Calculated properties

nantokite (CuCl), +4.5% uniaxial deformation along [110] / r2SCAN (remark: without LO-TO splitting) / top optical phonon 175 cm⁻¹ [measured: unstrained CuCl (F-43m): highest zone-centre phonon 166 cm⁻¹ (4.2 K, inelastic neutron scattering)]